DFT results

Mg$_2$C$_2$O$_3$Se$_3$ in No. 5, point defect P$_{O}$ (3-fold site), 1 of 9 replaced by DFT-PBE -> net spin magnetisation per cell 1 μB, maximum spin magnetic moment on a single atom 0.253 μB
AsP in No. 5, 2D form, 1 monolayer by PBE+rVV10L -> calculated minimum direct band gap 0.725 eV; vs measured: bulk P0.5As0.5 (alloy, Cmce): band gap = 0.26 eV (absorption edge from polarised infrared reflection)
CaIn$_2$Si$_2$ in No. 99 by PW91 -> mean density of states in a window of roughly ±0.4 eV centred on E$_F$ 0.186 states/eV per atom
Co$_2$Ni$_3$Cu$_2$ in No. 160, (11-20)-oriented surface, thickness t = 5.0 Å by DFT-PBE -> work function φ 4.44 eV
calcite-type GaBO3 in R-3c, Ge substituting for Ga, 1 in 8 by DFT-r2SCAN -> calculated maximum bandgap in the neighbourhood of the Fermi energy 3.036 eV, calculated E$_{LUMO}$ − E$_{HOMO}$ 0.561 eV
Zr4S4Te3Se, sheet by DFT-PBE (remark: doubtful: the gap is so narrow that the bands may be crossed or inverted) -> calculated band gap E$_g$ 0.08 eV
FeCo$_2$O$_4$ in No. 74 by DFT-r2SCAN -> mean density of states in a window of roughly ±0.4 eV centred on E$_F$ 0.165 states/eV per atom, electron spin polarization in an energy window around E$_F$ -49.35 %, maximum spin magnetic moment on a single atom 4.119 μB
CaZrCo4Si4 in C2/m, (010) surface, 5.7 Å film by DFT-PBEsol -> work function φ 4.29 eV
PtInAl in I-4m2, neutral In vacancy, under +3.6% of biaxial strain in the (001) plane, 24-atom cell by DFT-PBEsol -> mean outward displacement of first-shell atoms from the defect site -0.056 angstrom, largest displacement of a host atom 0.158 angstrom
SnGe in P63mc by PBE+D3(BJ) (remark: doubtful: it includes the strain energy of another functional's geometry) -> formation energy per atom 0.04 eV per atom
Ga2Al2SiO8 in C2/m, (001) surface, 22.5 Å film by DFT-PBE -> mean NN distance 1.820 angstrom, vertical distance between the film's topmost and bottommost nuclei 21.91 angstrom, minimum nearest-neighbour distance 1.742 angstrom
NbSnS4 in P-3m1 by LAK -> mean density of states in a window of roughly ±0.4 eV centred on E$_F$ 0.305 states/eV per atom
LaYAl$_2$O$_6$ in No. 155, point defect Zr$_{Y}$, 1 of 4 replaced by DFT-PBE -> ΔE$_{sub}$ 3.38 eV
CdGeSe$_3$ in No. 160, 2D form, 3L by rVV10 -> cleavage energy 0.58 J m⁻²
GaScAl$_2$B$_2$N$_6$ in No. 8 by PET-OMAD-S (machine-learned potential) (remark: doubtful: the cell and its end members may not have kept one structure) -> energy of mixing ΔE$_{mix}$ (reference states: GaAl$_3$B$_2$N$_6$ and GaSc$_3$B$_2$N$_6$, both in space group Cm) -25.17 meV atom⁻¹
AuInSn in No. 166, (10-11)-oriented surface, thickness t = 8.0 Å by PBE+D3 -> calculated band gap E$_g$ 0.00 eV
La$_2$OS$_2$ in No. 62, (010)-oriented surface, thickness t = 4.1 Å by SevenNet-l3i5 (machine-learned potential) -> surface energy γ 0.57 J m⁻²
Fe$_2$Co in No. 69, (010)-oriented surface, thickness t = 7.9 Å by DFT-PBEsol -> total magnetic moment per atom 2.32 μB/atom
CsCNS in No. 62, (100)-oriented surface, thickness t = 4.1 Å by DFT-r2SCAN -> mean NN distance 1.768 angstrom, vertical distance between the film's topmost and bottommost nuclei 3.811 angstrom, minimum nearest-neighbour distance 1.180 angstrom
SrCaTi$_2$O$_6$ in No. 121, (100)-oriented surface, thickness t = 8.2 Å by DFT-PBE -> ionisation energy 6.07 eV
W2Mo2S5Se3 in Cm, sheet, 1 layer by HSE06@PBE (remark: doubtful) -> ionisation energy 5.61 eV
Mn2Au5 in C2/m, (100) surface, 13.5 Å film by DFT (LDA) -> total magnetic moment per atom 1.20 μB/atom
In5NP2As2 in R3m, (11-20) surface, 6.2 Å film by DFT-PBE -> mean NN distance 2.458 angstrom, vertical distance between the film's topmost and bottommost nuclei 4.958 angstrom, minimum nearest-neighbour distance 2.104 angstrom
CoNi$_3$O$_6$ in No. 146 by SevenNet-l3i5 (machine-learned potential) -> polycrystalline shear wave velocity 2.916 km s⁻¹, elastic Debye temperature θ$_D$ 464.8 K
ordered InP$_{0.5}$As$_{0.5}$ in No. 198, (001)-oriented surface, thickness t = 7.4 Å by DFT-r2SCAN (remark: doubtful: the cells may differ in a second way, such as a distortion that only some of them made, so their differences needn't come from the stated change) -> calculated band gap E$_g$ 1.62 eV
In$_2$GaAl$_2$P$_5$ in No. 8, point defect Pb$_{In}$ (site 2 of 2), 1 of 6 replaced by DFT-r2SCAN -> maximum spin magnetic moment on a single atom 0.130 μB
Y$_2$Sc$_4$In$_2$CN$_7$ in No. 121, intermediate pair configuration by DFT-PBE (remark: doubtful: the moment doesn't fit the electron count, so bands are partly filled on this k-mesh) -> net spin magnetisation per cell 1.034 μB, maximum spin magnetic moment on a single atom 0.166 μB
B3PAsSb in P3m1, (11-20) surface, 6.8 Å film by revPBE+D3(BJ) -> ionisation energy 4.98 eV
Si$_2$CGe in No. 31, (100)-oriented surface, thickness t = 12.4 Å by DFT-PBE -> mean NN distance 2.015 angstrom, vertical distance between the film's topmost and bottommost nuclei 11.59 angstrom, minimum nearest-neighbour distance 1.794 angstrom
Ni in Fm-3m by DFT-PBEsol (remark: doubtful) -> polarization-averaged intraband plasma energy 7.203 eV; vs measured: plasma energy = 4.88 eV (Drude fit by eye to infrared optical constants)
ordered Cd$_{0.2}$Zn$_{0.8}$Se in No. 160, (11-20)-oriented surface, thickness t = 6.1 Å by PET-OMAD-S (machine-learned potential) -> surface energy γ 0.39 J m⁻²
ordered W$_{0.5}$Mo$_{0.5}$Se$_2$ in No. 51, point defect P$_{Se}$ (next to 2 Mo and 1 W), 1 of 16 replaced by PBE+D3(BJ) -> unit-cell parameter a 12.54 angstrom, cell length b 3.283 angstrom, c-axis lattice parameter 5.690 angstrom, avg. dopant–NN distance (3 neighbors) 2.406 angstrom, relative change in volume per atom -1.475 %